{"formula": "NbMoNi2Al4", "sg": "P-4m2", "xc": "r²SCAN+rVV10", "density of states within about 0.4 eV of the Fermi energy [states/eV per atom]": 0.814}
{"formula": "Sc2Br2Cl", "sg": "C2/m", "case": "neutral Br vacancy (3-fold site), 30-atom cell, μ_i = μ_i(pure element)", "xc": "rVV10", "energy of formation [eV]": 3.87}
{"formula": "Sn2Co", "sg": "I4/mcm", "case": "Zr on the Co site, sublattice concentration 1/8", "xc": "GGA-PBEsol", "energy of substitution [eV]": -0.01}
{"formula": "In5RuLa", "sg": "P4/mmm", "case": "neutral Ru vacancy, 28-atom host supercell", "xc": "optB88-vdW", "density of states within about 0.4 eV of the Fermi energy [states/eV per atom]": 0.417}
{"formula": "FeTa5", "sg": "P4/mmm", "case": "(1 0 1)-oriented surface, 12.1 Å thick layer", "xc": "r²SCAN+rVV10", "electron work function [eV]": 3.81}
{"formula": "MgCaSi2P4", "sg": "I-4", "case": "(1 0 0)-oriented surface, 15.8 Å thick layer", "xc": "LDA", "conduction band minimum below the vacuum level [eV]": 4.73}
{"formula": "Mn4GaAl5", "sg": "C2/m", "case": "(010) surface, 7.9 Å film", "xc": "GGA-PBEsol", "electron work function [eV]": 4.63}
{"formula": "BiAgSF2", "sg": "Cmcm", "case": "(1 0 0)-oriented surface, 7.6 Å thick layer", "xc": "r²SCAN+SOC", "remark": "doubtful: it includes the strain energy of another functional's geometry", "surface energy σ [J/m^2]": 0.23}
{"formula": "ilmenite SnCdO3", "sg": "R-3", "case": "Br on the O site, sublattice concentration 1/24", "xc": "LDA", "remark": "doubtful: it includes the strain energy of another functional's geometry", "energy of substitution [eV]": 3.60}
{"formula": "ordered W0.5Mo0.5STe", "sg": "Pm", "case": "two-dimensional crystal, 2 layers thick", "xc": "LDA", "remark": "doubtful", "valence band maximum below the vacuum level [eV]": 5.95}
{"formula": "PtCoFe6", "sg": "P4/mmm", "xc": "SCAN", "density of states within about 0.4 eV of the Fermi energy [states/eV per atom]": 0.486, "electron spin polarization in an energy window around E_F [%]": -45.04, "max. atomic spin moment m_s [μ_B]": 2.962}
{"formula": "TbIr2Si2", "sg": "I4/mmm", "case": "(100) surface, 8.1 Å film", "xc": "HSE", "magnetic moment per atom [μ_B/atom]": 1.26}
{"formula": "Na6TeSeH2", "sg": "Fm-3m", "xc": "GGA-PBEsol", "ε_s": 15.1}
{"formula": "Ir8AgPtCu2", "sg": "Imm2", "xc": "r²SCAN", "ΔE_f [eV/atom]": 0.25}
{"formula": "rutile TiO2", "sg": "P42/mnm", "xc": "TM", "V/N [Å3/atom]": 10.6, "experimental value": "volume = 10.40 Å³/atom (diffraction)"}
{"formula": "Pd2Ge", "sg": "P31m", "case": "Li substituting for Pd (11-fold site), 1 in 18", "xc": "rev-vdW-DF2", "density of states within about 0.4 eV of the Fermi energy [states/eV per atom]": 0.208}
{"formula": "Hf3S2Se3Te", "sg": "Cm", "xc": "r²SCAN+D3(BJ)", "V/N [Å3/atom]": 25.6}
{"formula": "ordered In0.25Al0.75P0.75As0.25", "sg": "Cm", "case": "(0 1 0)-oriented surface, 7.9 Å thick layer", "xc": "GGA-PBEsol", "surface energy σ [J/m^2]": 0.85}
{"formula": "CrRh3", "sg": "Pm-3m", "xc": "r²SCAN", "V/N [Å3/atom]": 13.6}
{"formula": "La2C2N4ClF", "sg": "Pm", "xc": "AM05", "electron effective mass [m₀]": 2.70}
{"formula": "Ba2SrNBi", "sg": "P2/m", "case": "Ge on the Bi site, sublattice concentration 1/6", "xc": "LDA", "remark": "doubtful: it includes the strain energy of another functional's geometry", "energy of substitution [eV]": 1.69}
{"formula": "AgCa2O6I", "sg": "R3", "case": "Pd on the Ag site, sublattice concentration 1/4", "xc": "WC", "total magnetization of the cell [μ_B]": 1, "max. atomic spin moment m_s [μ_B]": 0.692}
{"formula": "Bi2La3Te", "sg": "P-3m1", "case": "neutral Te vacancy, 24-atom host supercell", "xc": "HSE", "density of states within about 0.4 eV of the Fermi energy [states/eV per atom]": 0.379}
{"formula": "AlHf2Si2", "sg": "Immm", "case": "neutral Al vacancy, 30-atom host supercell", "xc": "r²SCAN", "density of states within about 0.4 eV of the Fermi energy [states/eV per atom]": 0.331}